{"compound": "Sc3CoB2C2", "space_group": "Imm2", "system": "-0.5% biaxial strain in the (010) plane", "method": "GGA-PBEsol", "average volume per atom [Å³/atom]": 11.6}
{"compound": "HfTiTe4", "space_group": "P-4m2", "method": "GGA-PBEsol", "average volume per atom [Å³/atom]": 27.6}
{"compound": "ZrTiN2", "space_group": "P4/mmm", "method": "GGA-PBEsol", "average volume per atom [Å³/atom]": 10.7}
{"compound": "high quartz (SiO2)", "measured": "volume 13.23 Å³/atom (diffraction)", "method": "Vashishta (force field)", "average volume per atom [Å³/atom]": 13.3}
{"compound": "SrMnSi2", "space_group": "I4/mmm", "method": "GGA-PBE", "average volume per atom [Å³/atom]": 21.3}
{"compound": "Ga7AsSb6", "space_group": "R3m", "method": "r²SCAN", "average volume per atom [Å³/atom]": 28.0}
{"compound": "W2Mo2S5Se3", "space_group": "P3m1", "system": "+1.2% biaxial strain in the (0001) plane", "method": "r2SCAN+D3(BJ)", "average volume per atom [Å³/atom]": 19.2}
{"compound": "ZnSn5O6", "space_group": "Cm", "system": "at 10 GPa", "method": "PBE+D3(BJ)", "average volume per atom [Å³/atom]": 14.4}
{"compound": "In2GaAlO6", "space_group": "R3", "system": "-3% uniaxial strain along [11-20]", "method": "MACE-MPA-0+D3(BJ) (machine-learned potential)", "average volume per atom [Å³/atom]": 10.7}
{"compound": "cubic VN", "measured": "volume 8.82 Å³/atom (293 K, diffraction)", "method": "DFT-LDA", "average volume per atom [Å³/atom]": 8.3}
{"compound": "In4NAs3", "space_group": "Pmm2", "method": "PET-MAD-S 1.6 (machine-learned potential)", "average volume per atom [Å³/atom]": 24.5}
{"compound": "TaNbTiN3", "space_group": "P-6m2", "method": "GGA-PBE", "average volume per atom [Å³/atom]": 10.4}